Computed values

In the lab, unstrained FeNi (alloy, Fm-3m) shows an ordered moment of 2.6 μB (for Fe, neutron diffuse scattering). tetrataenite (FeNi) (uniaxial [001] strain of +2.4%) was studied in WC, where its N(E) within ~0.2 eV of E<sub>F</sub> equals 0.644 states/eV per atom, its Fermi velocity averaged over the Fermi surface equals 4.471 10⁵ m/s, its spin polarization ratio near the Fermi energy equals -24.63 % and its largest local spin magnetic moment μ<sub>spin</sub> equals 2.523 μB. KAu<sub>2</sub>PO<sub>4</sub> in No. 121 was studied in MVS (remark: doubtful: so small a gap may close between the k-points), where its absorption edge at α = 10 μm⁻¹ equals 3.351 eV, its optical reflectivity at a wavelength of 589 nm equals 12.86 %, its real refractive index (589 nm) equals 2.105, its optical constant k at λ = 589 nm equals 0.144, its real refractive index (193 nm) equals 1.968 and its optical constant k at λ = 193 nm equals 0.568. Within r2SCAN+rVV10, C<sub>8</sub>H<sub>8</sub>OSe<sub>2</sub> in No. 2 (at 1 gigapascals) (remark: doubtful) is found to have an electron effective mass m* of 4.07 m₀. Within PET-OMat-S (machine-learned potential), Fe8Cd in I4/mmm is found to have a Voigt–Reuss–Hill shear modulus of 57.54 GPa, a VRH Young's modulus of 149.8 GPa, a stiffness matrix element C11 of 165.8 GPa, a stiffness matrix element C12 of 113.0 GPa, a stiffness matrix element C13 of 101.4 GPa and a stiffness matrix element C33 of 172.8 GPa. Within DFT-PBEsol, CoCu<sub>3</sub> in No. 65 (at the lattice parameters of CoPt<sub>3</sub>) (remark: doubtful) is found to have a MCA energy (positive for easy-axis anisotropy) of 0.005 meV atom⁻¹ and a magnetocrystalline anisotropy constant K (K > 0 for an easy axis) of 0.059 MJ/m³. Within DFT-HSE06, Pt2Al3 in P63/mmc (at 6 GPa) is found to have a computed band-gap energy of 0.00 eV. Within DFT-PBEsol, Fe<sub>5</sub>BGe<sub>2</sub> in No. 140 (at the lattice parameters of Fe<sub>5</sub>BSi<sub>2</sub>) is found to have a N(E) within ~0.4 eV of E<sub>F</sub> of 0.971 states/eV per atom, a spin polarization ratio near the Fermi energy of -40.18 %, a Voigt–Reuss–Hill shear modulus of 107.0 GPa, a VRH Young's modulus of 281.8 GPa, a stiffness matrix element C11 of 468.7 GPa and a stiffness matrix element C12 of 226.5 GPa. Within optB86b-vdW, Sr<sub>2</sub>NiAu in No. 194 (remark: doubtful: it includes the strain energy of another functional's geometry) is found to have a formation energy of -0.35 eV atom⁻¹. Ga2In4As3Sb3 in P3m1 was studied in PET-OMAD-S+D3(BJ) (machine-learned potential), where its formation energy equals -0.03 eV atom⁻¹. NaLaZr<sub>2</sub>O<sub>6</sub> in No. 31 was studied in DFT-PBEsol, where its formation energy equals -3.27 eV atom⁻¹. Fe6PtPd in Fm-3m was studied in PET-OMat-S (machine-learned potential), where its formation energy equals -0.01 eV atom⁻¹. Within DFT-r2SCAN, BaSr<sub>2</sub>S<sub>3</sub> in No. 12 is found to have a volume per atom of 29.4 Å³ per atom.